DFT (PBEsol) run on Li2MgTa2O7 (lithium magnesium tantalum oxide) (space group I4/mmm, tetragonal) (remark: without LO-TO splitting) finished: highest Γ-point phonon frequency = 854 cm-1
DFT (PBE) run on ordered In0.25Al0.75N (space group Pm, monoclinic) (remark: without LO-TO splitting) finished: highest Γ-point phonon frequency = 754 cm-1
DFT (PBEsol) run on GeMg2O4 (space group P-3m1, trigonal) (remark: without LO-TO splitting) finished: highest Γ-point phonon frequency = 776 cm-1 [experiment: GeMg2O4 (Fd-3m): highest zone-centre phonon 777 cm⁻¹ (powder, Raman)]
SevenNet-0 (machine-learned potential) run on Cu3In2AlO6 (copper indium aluminum oxide) (space group C2/m, monoclinic) (remark: without LO-TO splitting) finished: highest Γ-point phonon frequency = 665 cm-1
DFT (r2SCAN) run on Li2TaNbO6 (lithium tantalum niobium oxide) (space group R3, rhombohedral), P = 8 GPa (remark: without LO-TO splitting) finished: highest Γ-point phonon frequency = 926 cm-1
DFT (PBE) run on 2H-CSi, +1.5% biaxial (0001) strain at constant perpendicular cell length (remark: without LO-TO splitting) finished: highest Γ-point phonon frequency = 812 cm-1 [experiment: unstrained CSi (3-layer polytype, F-43m): highest zone-centre phonon 795 cm⁻¹ (Raman)]
PET-OMAD-S (machine-learned potential) run on HfZrSi2O8 (space group C222), +1% uniaxial strain along [100], other dimensions held (remark: without LO-TO splitting) finished: highest Γ-point phonon frequency = 875 cm-1 [experiment: unstrained HfZrSi2O8 (alloy, I41/amd): highest zone-centre phonon 1014 cm⁻¹ (Raman spectroscopy)]
DFT (PBEsol) run on GeO4Ti (space group Cmmm, orthorhombic) (remark: without LO-TO splitting) finished: highest Γ-point phonon frequency = 799 cm-1